{"formula": "trigonal ordered Si0.5Ge0.25Sn0.25", "sg": "P3m1, No. 156", "case": "(11-20) surface plane, 6.2 Å slab, dangling bonds saturated with H", "xc": "r2SCAN", "electron affinity [eV]": 2.9}
{"formula": "cadmium sulfide CdS", "case": "slab cut parallel to the (11-20) plane, ≈8 Å thick, S → Se substitution at the outermost S sites", "xc": "HSE03", "electron affinity [eV]": 4.0}
{"formula": "insizwaite (PtBi2)", "xc": "SevenNet-0 (machine-learned potential)", "enthalpy of formation [eV atom⁻¹]": -0.2}
{"formula": "4H-CdI2", "sg": "P6_3mc, No. 186", "case": "two-dimensional crystal, 1L", "xc": "HSE06@PBE", "theoretical direct gap Eg,dir [eV]": 3.561, "experiment": "CdI2 (P63mc): smallest direct gap = 3.8 eV (at an unstated temperature, by optical reflectivity, on a single crystal)"}